Simulation summary

At the HSE06@PBE level, the (110) surface of orthorhombic tridymite (silica) (space group C2221) (13.1 Å thick) shows an electron affinity of 4.20 eV. As measured, SiO2 (phase not stated) has an electron affinity of 0.9 eV.

According to GGA-PBEsol, Ti2Ni2SiGe (space group Pmn21) has a density of states within about 0.4 eV of the Fermi level of 0.569 states/eV per atom.

According to GGA-PBE, the (001) surface of orthorhombic lithium magnesium nitride (LiMgN) (space group Pnma) (7.5 Å thick) (remark: doubtful: it includes the strain energy of another functional's geometry) has a surface energy of 1.85 J/m2.

According to vdW-DF-cx, a (110) slab of silver chloride (AgCl) (approximately 10 Å thick, with Cu on the outermost Ag sites) has an electron affinity of 4.89 eV.

At the LDA level, a nanosheet of CdCl2-type nickel(II) chloride (2-layer) shows a computed band gap of 0.65 eV. In the lab, bulk NiCl2 (R-3m) shows a band gap of 4.7 eV.

According to LDA, the rhombohedral Li5TlIn (11-20) surface (space group R3m) (6.8 Å thick) (remark: doubtful) has a density of states within about 0.2 eV of the Fermi level of 0.507 states/eV per atom.

At the MACE-MPA-0 (machine-learned potential) level, orthorhombic YCo3Ni2 (space group Cmmm) shows a formation energy of -0.15 eV/atom.

According to r²SCAN, monoclinic CdHg4ZnSe3Te3 (space group Cm) has an energy of mixing from Cd5ZnSe3Te3 and Hg5ZnSe3Te3 in the Cm structure of -3.374 meV/atom.

At the PET-OMat-S (machine-learned potential) level, Au4As5P (space group Cm) shows a bulk modulus of 64 GPa.

According to r2SCAN+rVV10, a nanosheet of rhombohedral BiSbSe2Te (space group R3m) (1L nanosheet) has an electron affinity of 4.69 eV.

At the revTPSS level, tetragonal platinum(II) sulfide (PtS) (space group P42/mmc) shows a computed widest gap near the Fermi level of 0.548 eV and a computed gap between filled and empty levels of 0.548 eV. As measured, it has an optical gap of 0.8 eV (300 K, direct).

According to r2SCAN+D3(BJ)-ATM, the monoclinic CuZr2 (110) surface (space group C2/m) (12.0 Å thick) (remark: doubtful: it includes the strain energy of another functional's geometry) has a surface energy of 2.05 J/m2.

At the LDA level, a nanosheet of monoclinic Sn4S5Se3 (space group Pm) (2-layer) shows a computed smallest direct gap of 0.799 eV. In the lab, bulk SnS1.25Se0.75 (alloy, P-3m1) shows an optical gap of 1.71 eV (300 K, piezoreflectance).

According to GGA-PBEsol, orthorhombic GaAl2Bi3 (space group Imm2) has a volume of 31.9 Å³/atom.

According to GGA-PBEsol, Au5CuSn6 (space group C2/m) (remark: without LO-TO splitting) has a highest zone-center phonon of 205 cm-1.

At the revPBE level, a sulfur-on-selenium substitution (SSe) in tetragonal magnesium scandium selenide (MgSc2Se4) (space group I41/amd) (1 of 16 replaced) shows a computed widest gap near the Fermi level of 1.138 eV and a computed gap between filled and empty levels of 1.138 eV. Experimentally, undoped MgSc2Se4 (Fd-3m) has a band gap of 2.3 eV (powder, optical absorption).

According to GGA-PBE, a neutral N vacancy in wurtzite AlN (space group P63mc) (under -1.5% of biaxial strain in the (0001) plane, 36-atom cell) (remark: doubtful) has a net spin moment of the cell of 0.999 μB.

At the GGA-PBEsol level, Fe3Co3PdPt2Ni3 (space group Pm) shows a formation energy of -0.03 eV/atom.

According to PBE+D3, tetragonal AgO4I (space group I-42m) (remark: doubtful: the gap is so narrow that the bands may be crossed or inverted) has a computed smallest direct gap of 0.949 eV.

According to r²SCAN, the orthorhombic BaFe2Se3 (001) surface (space group Pnma) (8.9 Å thick) (remark: not the ground state; doubtful) has a density of states within about 0.2 eV of the Fermi level of 0.264 states/eV per atom and a spin polarisation near the Fermi level of 24.03 %.

At the optB88-vdW level, a silver-on-cadmium substitution (AgCd) in Cu2Cd Laves phase (space group P63/mmc) (with 25% silver) shows a density of states within about 0.4 eV of the Fermi level of 0.341 states/eV per atom.

According to LDA, the tetragonal Cd2HgTe3 (100) surface (space group I-4m2) (9.4 Å thick) has an electron affinity of 4.40 eV.

At the GGA-PBE level, a sheet of BiSbSeS2 (remark: doubtful) shows an ionization potential of 5.99 eV.

At the PBE+D3(BJ) level, tetragonal V2CO2 (space group I-4m2) shows a formation energy of -1.23 eV/atom.

According to PBEsol+D3(BJ), the 2H-silicon carbide (10-10) surface (space group P63mc) (13.4-Å-thick slab passivated with hydrogen) has an electron affinity of 2.42 eV.

At the SevenNet-l3i5 (machine-learned potential) level, trigonal CrMoCN (space group P3m1) shows a formation energy of -0.15 eV/atom.

At the GGA-PBE level, rock-salt NbC (space group Fm-3m) shows a formation energy of -0.61 eV/atom. In the lab, NbC (Fm-3m) shows a formation enthalpy of -139.8 kJ/mol (fcc, 298 K).

According to r²SCAN, YP2 (space group Pnma) has a density of states within about 0.4 eV of the Fermi level of 0.432 states/eV per atom.

At the GGA-PBEsol level, lanthanum hafnate pyrochlore shows a formation energy of -3.70 eV/atom.

At the PET-OMAD-S (machine-learned potential) level, the (11-20) surface of LaAlH6 (space group R-3m) (16.1 Å film) shows a surface energy of 0.24 J/m2.

At the r²SCAN level, a neutral Sc vacancy in ScBiO2S (space group P-6m2) (30-atom cell, from the pure elements) shows a formation energy of 10.37 eV.

At the GGA-PBEsol level, monoclinic In2Al2S3Se (space group Pm) shows a formation energy of -0.64 eV/atom.